DFT results

Crystal & Symmetry & System & Theory & Remark & Result & measured \\
\hline
hexagonal InGaO3 & P6_3/mmc & +1.5% shear strain between [0001] and [11-20] & DFT-r2SCAN & - & mean NN distance 1.986 Å; distance from gallium to the closest atom in its first coordination shell 1.917 Å; maximum first-shell Ga–neighbour separation r_max 1.958 Å & - \\
orthorhombic SrCuO2 & - & -1% biaxial strain in the (010) plane & DFT-r2SCAN & without LO-TO splitting & maximum zone-center phonon frequency (no LO-TO splitting) 583 cm-1 & unstrained SrCuO2 (Cmcm): highest zone-centre phonon 580 cm⁻¹ (single crystal, polarized far-infrared reflectivity fit) \\
MgZnHg2O4 & P-1 & - & SevenNet-0 (machine-learned potential) & - & Hill-averaged shear modulus GH 26.66 GPa; VRH Young's modulus 71.77 GPa; Γ-point frequency of the computational cell's topmost phonon branch 622.9 cm-1; energy of mixing ΔE_mix (reference states: MgHgO2 and ZnHgO2, both in space group C2/c) -4.283 meV/atom; ν_VRH 0.346; polycrystalline P-wave velocity 3.685 km s⁻¹ & - \\
In2GaP2As & Cm & - & DFT-r2SCAN & - & lowest Γ-point phonon frequency excluding acoustic modes (imaginary reported as negative) 62.58 cm-1; average lattice thermal conductivity at room temperature 25.01 W/m-K; mean κ_lat of the monoisotopic crystal at room temperature 25.20 W/m-K & - \\
monoclinic Cs2H2SSe & Pm & - & PET-MAD-S 1.6 (machine-learned potential) & - & volume 32.1 Å^3/atom & - \\
trigonal SrAg2S2 & P-3m1 & - & DFT (LDA) & - & volume 20.7 Å^3/atom & - \\
KInCl3 & R3 & +1% biaxial strain in the (0001) plane & DFT-r2SCAN & - & out-of-plane strain ε⊥ for the (0001) orientation -1.715 % & - \\
tetragonal MgTl2SiSe4 & I-42m & - & DFT-r2SCAN & - & direction-averaged hole mass mh (harmonic mean) 0.621 m₀ & - \\
LuRu2Ga2B & P4/mmm & - & SevenNet-l3i5 (machine-learned potential) & - & elastic stiffness c44 22.79 GPa; ν_VRH 0.353; polycrystalline P-wave velocity 4.645 km s⁻¹; vt (polycrystal) 2.214 km s⁻¹; elastic Debye temperature θD 297.7 K & - \\
tetragonal In2Al5P7 & I-4m2 & - & HISS+SOC & - & calculated lowest direct bandgap 2.402 eV & - \\
rhombohedral ScInS2 & R3m & - & HSE03 & - & calculated lowest direct bandgap 2.043 eV & - \\
trigonal Sr2CoZnO2Se2 & P3m1 & -1% uniaxial strain along [11-20] & LC-ωPBE & not the ground state & net spin moment 0.38 μB per atom & - \\
cubic Na3ScO3 & Pm-3m & - & PET-OMAD-S (machine-learned potential) & without LO-TO splitting & maximum zone-center phonon frequency (no LO-TO splitting) 455 cm-1 & - \\
CdZn4Se4Te & R3m & - & DFT-HSE06 & - & calculated lowest direct bandgap 0.670 eV; direction-averaged hole mass mh (harmonic mean) 0.329 m₀ & - \\
LaYBi & Fmmm & - & DFT-PBEsol & - & volume 29.7 Å^3/atom & - \\
rhombohedral Cs2K2ZnP2 & R-3m & -0.75% biaxial strain in the (11-20) plane & DFT-PBEsol & - & lowest Γ-point phonon frequency excluding acoustic modes (imaginary reported as negative) 40.57 cm-1; mean electronic dielectric constant ε∞ 5.069; directionally averaged long-wavelength refractive index 2.251 & - \\
Mg2Be4SeS5 & P1 & - & DFT-PBEsol & - & polycrystalline P-wave velocity 6.999 km s⁻¹; vt (polycrystal) 3.809 km s⁻¹; elastic Debye temperature θD 491.1 K & - \\
tetragonal Nb7Au & P4/mmm & - & MACE-MPA-0 (machine-learned potential) & - & elastic stiffness c44 38.81 GPa; ν_VRH 0.383; polycrystalline P-wave velocity 4.970 km s⁻¹; vt (polycrystal) 2.168 km s⁻¹; elastic Debye temperature θD 277.5 K & - \\
LaPt4Al3 & R-3m & +0.75% biaxial strain in the (11-20) plane & DFT-PBEsol & without LO-TO splitting & maximum zone-center phonon frequency (no LO-TO splitting) 348 cm-1 & - \\
CoNiSn2 & P-3m1 & - & DFT-PBEsol & - & direction-averaged resistivity scaling figure of merit (ρ0λ) 8.690 10⁻¹⁶ Ω m²; basal-plane ρλ 7.284 10⁻¹⁶ Ω m²; ρ0 × λ (∥ c) 14.16 10⁻¹⁶ Ω m²; ν_VRH 0.320; polycrystalline P-wave velocity 4.832 km s⁻¹; vt (polycrystal) 2.485 km s⁻¹ & - \\
tetragonal GeSiO4 & I4_1md & +1% uniaxial strain along [110] & DFT-PBEsol & - & lowest Γ-point phonon frequency excluding acoustic modes (imaginary reported as negative) 185.1 cm-1; average lattice thermal conductivity at room temperature 29.08 W/m-K; κ_lat ⊥ c at room temperature 25.35 W/m-K; c-axis phonon thermal conductivity κph at room temperature 36.55 W/m-K; mean κ_lat of the monoisotopic crystal at room temperature 30.07 W/m-K & - \\
tetragonal Zn5AuCu2 & I4/mmm & - & DFT-PBEsol & - & lowest Γ-point phonon frequency excluding acoustic modes (imaginary reported as negative) 79.49 cm-1; c-axis electron-phonon resistivity at room temperature 4.876 μΩ cm & - \\
cubic HgLaScCd & F-43m & - & DFT (LDA) & - & E_f -0.38 eV atom⁻¹ & - \\
davemaoite (monocalcium silicate) & Pm-3m & +3% biaxial strain in the (110) plane & rigid-ion Morse (force field) & without LO-TO splitting & maximum zone-center phonon frequency (no LO-TO splitting) 828 cm-1 & - \\